Calculated properties

According to r²SCAN+rVV10, PbAuSe₃ [I4/mcm] has a formation energy of -0.20 eV per atom. At the r²SCAN level, PdPtSi [C2/m] shows a formation energy of -0.71 eV per atom. At the r²SCAN+rVV10 level, PbTi2SnO6 [P1] shows a formation energy of -2.58 eV per atom. According to r²SCAN, In₂Hf₄N₃ [P3̄m1] has a formation energy of -1.31 eV per atom. At the r²SCAN+rVV10 level, K₂Mg₂Te₃ [I4̄m2] shows a formation energy of -1.11 eV per atom. According to r²SCAN+D4, CdCl₂ [P3̄m1] has a formation energy of -1.42 eV per atom. Measurements on CdCl2 (R-3m) find a formation enthalpy of -391 kJ/mol (298 K, thermochemical tables). According to r²SCAN, Y2WO6 [I-42m] has a formation energy of -3.29 eV per atom. Experimentally, Y2WO6 (P2/c) has a formation enthalpy of -2929 kJ/mol. At the r²SCAN level, ZrTi₂Ga [Amm2] shows a formation energy of -0.32 eV per atom. According to r²SCAN, B₄CO₄ [I4̄] has a formation energy of -1.84 eV per atom. According to r²SCAN, NaBa2CaH7 [P1] has a formation energy of -0.50 eV per atom. At the r²SCAN level, Y2Mg2Nb3B12 [R-3m] shows a formation energy of -0.65 eV per atom. At the r²SCAN level, CaGa₂O₄ [P2/c] shows a formation energy of -2.42 eV per atom. At the r²SCAN level, Na3Sc2(PO4)3 [C2/c] shows a formation energy of -2.88 eV per atom. According to r²SCAN, CsRb₃Zn₂O₃(O₂) [Cm] has a formation energy of -1.32 eV per atom. According to r²SCAN, MgCo₂P₂ [I4/mmm] has a formation energy of -0.58 eV per atom. According to r²SCAN, ZrNbSn [I4/mmm] has a formation energy of -0.47 eV per atom. According to r²SCAN+rVV10, CoSn₂TaS₈ [Pm] has a formation energy of -0.65 eV per atom. According to r²SCAN, LiLuO₂ [Pnma] has a formation energy of -3.17 eV per atom. According to r²SCAN+rVV10, LaSbSe [P4/nmm] has a formation energy of -1.77 eV per atom. At the r²SCAN level, BaLuPt2 [P21/m] shows a formation energy of -1.09 eV per atom. At the r²SCAN level, RbLiTl₂O₄ [R3m] shows a formation energy of -1.16 eV per atom. According to r²SCAN, ZrFe₂Si₂ [I4/mmm] (spin-unpolarized) has a formation energy of -0.48 eV per atom. At the r²SCAN level, NaOH [Cmc2₁] shows a formation energy of -1.45 eV per atom. Experiment gives NaOH (rhombic, Cmcm) a formation enthalpy of -425 kJ/mol, or -1.47 eV/atom (298 K). According to r²SCAN, HoNi2Si2 [I4/mmm] has a formation energy of -0.88 eV per atom. According to r²SCAN, ordered PdIn₀.₅Al₀.₅ [P2₁] has a formation energy of -0.71 eV per atom. According to r²SCAN+rVV10, NbIO₆ [R3̄] has a formation energy of -1.39 eV per atom. At the r²SCAN level, Ni₃GeSi₅ [Imm2] shows a formation energy of -0.29 eV per atom. According to r²SCAN, Ba₂CuO₂Cl [R3̄m] has a formation energy of -2.36 eV per atom. At the r²SCAN level, HfNF [Pmmn] shows a formation energy of -2.77 eV per atom. According to PBE, BaMgSi [P4/nmm] has a formation energy of -0.41 eV per atom. According to r²SCAN, BaSrSi₂O₆ [P2₁] has a formation energy of -3.22 eV per atom. At the r²SCAN+rVV10 level, TaIrTe₂ [P3m1] shows a formation energy of -0.41 eV per atom.